First-principles data

rhombohedral Sc₃BIn (R-3m), point defect C(B), 1 in 7; PBEsol; substitution energy E_sub: -1.5 eV
orthorhombic Cd₂Zn₆SeS₅Te₂ (Cmm2); PBE (remark: doubtful); direction-averaged hole mass m_h (harmonic mean): 0.260 m_0
monoclinic HfSSe (P2₁/m), 2D sheet, 3 layers; rev-vdW-DF2 (remark: doubtful); electron effective mass: 0.41 m_0
orthorhombic BaSr₄O₅ (Immm), (010)-oriented surface, 7.8 Å film; PBEsol; calculated energy band gap: 2.2 eV
orthorhombic Na₆AuCuO₄ (Cmmm), neutral point defect V(Cu), 48-atom cell; PBE; mean outward NN displacement Δr around the defect: 0.190 Å; largest atomic shift in the host crystal: 0.190 Å
tetragonal IrCoCdSi (P4mm), (110)-oriented surface, 6.0 Å film; PBEsol; surface energy per unit area: 1.9 J m-2
orthorhombic Ti₃SnO₈ (C222); rigid-ion Morse (force field); mean atomic volume: 12 Å³ per atom
4H-SnS₂, 2D sheet, 3 layers; PET-OMAD-S+D3(BJ) (machine-learned potential); cleaving energy: 0.5 J m-2
C14 ZrMn2 (P63/mmc); PBEsol; lattice parameter a: 4.857 Å; c lattice constant: 8.096 Å; theoretical density: 8.075 g/cc; average distance from each atom to its closest neighbor: 2.556 Å; mean Mn–neighbor distance (6 nearest neighbors): 2.453 Å; vs measured: a = 5.036 Å
hexagonal WN (P6₃/mmc), neutral point defect Nᵢ, 32-atom cell, N-rich; PBE (remark: doubtful: it includes the strain energy of another functional's geometry); energy of formation: 5.6 eV
trigonal Ti₃Se₂Te₄ (P3m1); PBE+D3(BJ); lattice parameter a: 3.622 Å; c lattice constant: 18.75 Å
trigonal MgCdTe₂ (P3m1); HSEsol; calculated maximum bandgap in the neighbourhood of the Fermi energy: 2.137 eV; calculated energy gap between occupied and unoccupied states: 2.137 eV
monoclinic VNbSe₄ (P2/m); PBE+D3(BJ); average spacing between adjacent layers: 6.014 Å
rhombohedral Li₃ZnSn (R3m), (11-20)-oriented surface, 9.1 Å film; PBE; average distance from each atom to its closest neighbor: 2.704 Å; separation of the film's two opposite outermost atomic planes: 7.621 Å; minimum interatomic distance: 2.634 Å
TiNbAlC (P-6m2), (11-20) surface, 7.7 Å film; LDA; E_vac − E_F: 3.4 eV
rhombohedral InGaS₂ (R3m); PBE+D3; calculated minimum vertical band gap: 0.925 eV
tetragonal BaCaF₂Cl₂ (P4mm), point defect O(F), 1 in 8; LDA; total spin magnetic moment of the cell: 1 μB; maximum atom-resolved spin moment: 0.629 μB
CuNiS2 (P3m1), Mn substituting for Ni (site 3 of 3), 1 in 9; PBE (remark: doubtful); total spin magnetic moment of the cell: 1.692 μB
MgZnO2 (Pmc21), (010) surface, 16.8 Å film; optB86b-vdW; calculated energy band gap: 1.7 eV; vs measured: MgZnO2 (alloy, P63mc): band gap = 4.5 eV (film)
L12 Pt₃Ni (Pm-3m), (111)-oriented surface, 4.5 Å film; PBE (remark: not the ground state); surface energy per unit area: 1.6 J m-2
rhombohedral Na₂ClBr (R-3m), neutral point defect V(Na), 28-atom cell; LDA; mean outward NN displacement Δr around the defect: 0.058 Å; largest atomic shift in the host crystal: 0.132 Å
CuPt-ordered InAlP₂, (11-20)-oriented surface, 6.0 Å film; PBEsol; EA: 4.9 eV
monoclinic Zn₄S₃Se (Pm), point defect Cl(S) (site 3 of 3), 8.33% Cl; PBEsol; calculated maximum bandgap in the neighbourhood of the Fermi energy: 1.661 eV; calculated energy gap between occupied and unoccupied states: 0.000 eV
hexagonal ZrS (P6₃/mmc), (10-10)-oriented surface, 8.7 Å film; r2SCAN; average distance from each atom to its closest neighbor: 2.547 Å; separation of the film's two opposite outermost atomic planes: 7.787 Å; minimum interatomic distance: 2.483 Å